First-principles data

1. CoSb3 in Im-3: OFR2 bulk modulus 96 GPa; vs experimental value: bulk modulus = 93 GPa (skutterudite)
2. smithsonite (zinc carbonate) in #167: PBEsol, Reuss's bound, as under hydrostatic pressure bulk modulus 125 GPa; vs experimental value: bulk modulus = 124 GPa (compression equation of state)
3. chalcopyrite ZnSnAs2 in I-42d: SCAN bulk modulus 62 GPa
4. chalcopyrite copper gallium selenide: PBE bulk modulus 60 GPa; vs experimental value: bulk modulus = 71 GPa (chalcopyrite)
5. iodargyrite (silver(I) iodide): r2SCAN bulk modulus 29 GPa; vs experimental value: bulk modulus = 24 GPa (295 K)
6. ZnAl2O4 spinel in Fd-3m: HSE06 bulk modulus 211 GPa; vs experimental value: bulk modulus = 202 GPa (normal spinel, powder)
7. CuSe3Br in #53: AM05 bulk modulus 17 GPa
8. rock-salt CsF in Fm-3m: rev-vdW-DF2 bulk modulus 26 GPa; vs experimental value: bulk modulus = 25 GPa
9. EuIrGe3 in #107: r2SCAN+D3 bulk modulus 107 GPa; vs experimental value: bulk modulus = 100 GPa (powder, 295 K, synchrotron XRD to 38 GPa in neon)
10. rock-salt chromium mononitride in #225: SCAN bulk modulus 282 GPa; vs experimental value: bulk modulus = 257 GPa (powder, 300 K, synchrotron X-ray diffraction in a large-volume press)
11. paraelectric CDP: PBEsol, Reuss's bound, as under hydrostatic pressure bulk modulus 22 GPa
12. xenotime holmium orthophosphate: PBE, Reuss's bound, as under hydrostatic pressure bulk modulus 133 GPa; vs experimental value: bulk modulus = 152 GPa (zircon, single crystal, 300 K, high-pressure single-crystal XRD)
13. rhombohedral BFO in #161: HSEsol, Reuss's bound, as under hydrostatic pressure bulk modulus 111 GPa; vs experimental value: bulk modulus = 100 GPa (powder, synchrotron XRD in a diamond anvil cell at room temperature)
14. hexagonal rhenium diboride: r2SCAN0 bulk modulus 380 GPa; vs experimental value: bulk modulus = 317 GPa (polycrystal, 300 K, resonant ultrasound spectroscopy)
15. InVO4 in Cmcm: BEEF-vdW bulk modulus 77 GPa; vs experimental value: bulk modulus = 69 GPa (powder, synchrotron X-ray diffraction in a diamond-anvil cell)
16. BaMnF4 (barium manganese fluoride) in #36: vdW-DF-cx, Reuss's bound, as under hydrostatic pressure bulk modulus 50 GPa
17. zinc-blende beryllium telluride: r2SCAN bulk modulus 59 GPa; vs experimental value: bulk modulus = 66.8 GPa (zinc blende (B3), powder, 300 K)
18. KCN (potassium cyanide) in #59: vdW-DF3-opt2, Reuss's bound, as under hydrostatic pressure bulk modulus 18 GPa; vs experimental value: KCN (cubic, Fm-3m): bulk modulus = 14.3 GPa (single crystal, 298 K, derived from single-crystal elastic constants)
19. bismuthinite (Bi2S3) in Pnma: PBEsol bulk modulus 38 GPa; vs experimental value: bulk modulus = 36.6 GPa
20. alpha-zirconium: vdW-DF2 bulk modulus 89 GPa; vs experimental value: bulk modulus = 91 GPa (hexagonal)
21. sillenite bismuth silicon oxide: r2SCAN bulk modulus 64 GPa; vs experimental value: bulk modulus = 63 GPa (powder, synchrotron X-ray diffraction under pressure)
22. rock-salt TiC in Fm-3m: BLYP bulk modulus 233 GPa; vs experimental value: bulk modulus = 242 GPa (cubic, polycrystal, 293 K)
23. CaPtO3 in #63: r2SCAN+D4 bulk modulus 173 GPa
24. AuIn2 in Fm-3m: r2SCAN, Reuss's bound at 300 K bulk modulus 61 GPa